{"compound": "Hf2GeO6", "space_group": "Immm", "method": "MACE-MPA-0 (machine-learned potential)", "remark": "without LO-TO splitting", "maximum zone-center phonon frequency (no LO-TO splitting) [cm^-1]": 641}
{"compound": "Zr3Mo2AlN6", "space_group": "P3m1", "system": "-3% uniaxial strain along [0001]", "method": "GGA-PBE", "N(E) within ~0.4 eV of EF [states/eV per atom]": 0.376}
{"compound": "In3As2P", "space_group": "P3m1", "expt.": "In3As2P (alloy, F-43m): band gap = 0.7 eV (0 K, transmission edge and photoluminescence)", "method": "GGA-PBEsol", "theoretical band gap Eg [eV]": 0.0}
{"compound": "Pb3V2O7", "space_group": "Ccce", "method": "PBE+U", "lattice parameter a [Å]": 5.632, "b-axis length [Å]": 21.34, "unit cell dimension c [Å]": 5.632}
{"compound": "indium(III) phosphide", "system": "-3% uniaxial strain along [110]", "expt.": "unstrained InP (F-43m): volume = 25.27 Å³/atom (diffraction)", "method": "GGA-PBE", "atomic volume [Å³ per atom]": 26}
{"compound": "ScLuO3", "space_group": "R3", "method": "MACE-MPA-0 (machine-learned potential)", "G_Hill [GPa]": 81.19, "Young's modulus (Voigt–Reuss–Hill average) [GPa]": 208.8, "highest zone-center phonon frequency of the computed cell [cm^-1]": 645.7, "configurational energy (R32 ordering taken as zero) [meV atom⁻¹]": -7.904, "ν (Hill average)": 0.286, "longitudinal sound velocity vl (polycrystalline) [km/s]": 6.228}
{"compound": "Ni2B", "space_group": "I4/mcm", "system": "-1% biaxial strain in the (110) plane", "expt.": "unstrained Ni2B (CuAl2 type (C16), I4/mcm): a = 4.98, c = 4.24 Å; unstrained Ni2B (CuAl2 type, I4/mcm): density = 7.9 g/cm³", "method": "GGA-PBE", "lattice parameter a [Å]": 4.970, "unit cell dimension c [Å]": 4.222, "D_calc [g/cm3]": 8.167, "nearest-neighbor distance averaged over all atoms [Å]": 2.122, "smallest first-neighbour distance of boron [Å]": 2.111, "d_max from B to its first coordination shell [Å]": 2.139}
{"compound": "Y6ScGaN8", "space_group": "C2/m", "method": "GGA-PBEsol", "atomic volume [Å³ per atom]": 13}